C2H8N4O4Se (P-1): calculated and measured properties

Volume. Calculations give 9.26 Å³/atom with r²SCAN+rVV10. Measurements give 9.86 Å³/atom (293 K, diffraction).